Calculated properties

r2SCAN meta-GGA predicts that Ga4InAs2Sb3 in Imm2 (-1% equibiaxial strain in (001)) has a lattice constant a of 4.219 Å, a b-axis lattice constant of 21.14 Å, a unit-cell parameter c of 6.090 Å, a crystallographic density Dx of 5.556 g/cm3, an average nearest-neighbor distance ⟨dNN⟩ of 2.536 Å and a shortest As–X distance (X in the first shell) of 2.451 Å.
r2SCAN meta-GGA gives KHI2 in R-3m an ε(0) of 10.1.
r2SCAN meta-GGA gives GaAlAs2 in Pmm2 (on the lattice of GaAlP2) an average nearest-neighbor distance ⟨dNN⟩ of 2.365 Å and an average As-site bond length (4 nearest neighbors) of 2.367 Å.
r2SCAN meta-GGA predicts that ZnBe3Se4 in P-43m (remark: doubtful: two programs disagree under PBEsol) has a κl,avg (300 K) of 28.90 W/(m·K) and a mean phonon thermal conductivity κph at room temperature, excluding phonon-isotope scattering of 33.24 W/(m·K).
GGA-PBEsol predicts that BaAs2P in C2/m has a Debye temperature ΘD from the average sound velocity of 238.8 K.
r2SCAN meta-GGA gives Hf2Ba3O7 in I4/mmm (+0.75% equibiaxial strain in (100)) an ε(0) of 31.7.
GW (G0W0 from HSE06) predicts that Ruddlesden-Popper dibarium stannate in I4/mmm has a calculated minimum direct energy gap of 5.469 eV.
r2SCAN meta-GGA predicts that CdMgRb2As2 in P-4m2 has a crystallographic density Dx of 4.354 g/cm3, an average nearest-neighbor distance ⟨dNN⟩ of 3.025 Å, a lattice constant a of 4.605 Å, a unit-cell parameter c of 8.226 Å and an average Rb-site bond length (13 nearest neighbors) of 3.765 Å.
r2SCAN meta-GGA predicts that In2Ge2ScGaS6 in C2 has an electron effective mass m* of 0.55 m₀.
r2SCAN meta-GGA gives Nb3Ga in Pmmn an atomic volume of 17.3 Å³/atom. As measured, Nb3Ga (Pm-3n) has a volume of 17.21 Å³/atom (diffraction).
PET-MAD-S 1.6 (machine-learned potential) gives PbCdSn2Se4 in C2/m (remark: without LO-TO splitting) a highest-frequency Γ mode without LO–TO splitting of 151 cm^-1.
r2SCAN meta-GGA gives InHg2CuTe4 in Cm a shortest Hg–X distance (X in the first shell) of 2.770 Å and a maximum distance from Hg to its first-shell neighbors of 2.894 Å.
r2SCAN0 gives Al2GaInSb4 in P-4m2 a calculated band gap Eg of 1.84 eV.
HSE06+D3(BJ) gives Au4H4Se3S in Cm an atomic volume of 19.2 Å³/atom.
DFT-LDA gives K2NiF4-type VSr2O4 a net magnetization of 0.12 μB per atom.
PET-MAD-S 1.6 (machine-learned potential) gives Sn2Ga4TeS in I-4 a lowest optical phonon frequency at Γ (imaginary shown as negative) of 49.54 cm^-1.
PET-MAD-S 1.6+D3(BJ) (machine-learned potential) predicts that HgNO2 in P21/c (at 6 GPa) (remark: without LO-TO splitting) has a highest-frequency Γ mode without LO–TO splitting of 1437 cm^-1.
DFT-LDA gives CaZr2Ag2 in I4/mmm a density of states N(E) averaged over approximately EF ± 0.2 eV of 1.011 states/eV per atom.
r2SCAN-L gives AuIrTi4 in P4/mmm a density of states N(E) averaged over approximately EF ± 0.2 eV of 0.494 states/eV per atom.
r2SCAN meta-GGA gives Cd2Cs2BrCl5 in Cm (constrained to the Cs2Pb2BrCl5 lattice) an average nearest-neighbor distance ⟨dNN⟩ of 2.874 Å and an average Cd-site bond length (6 nearest neighbors) of 2.809 Å.
BEEF-vdW gives Rh2MoW3 in Fmm2 an atomic volume of 16.0 Å³/atom.
HSE06 hybrid DFT gives Al2MgSe4 in I-4 a lowest optical phonon frequency at Γ (imaginary shown as negative) of 82.87 cm^-1.
revTPSS gives CaAg2Ge2 in I4/mmm (+1% uniaxial strain along [110]) a density of states N(E) averaged over approximately EF ± 0.2 eV of 0.293 states/eV per atom.
HSE06 hybrid DFT gives In3GaP3As in Cm (+1.2% biaxial strain in the (001) plane) a calculated minimum direct energy gap of 1.022 eV, a strain energy Es of 2.682 meV per atom and an average in-plane stress (tensile positive) of 1.421 GPa.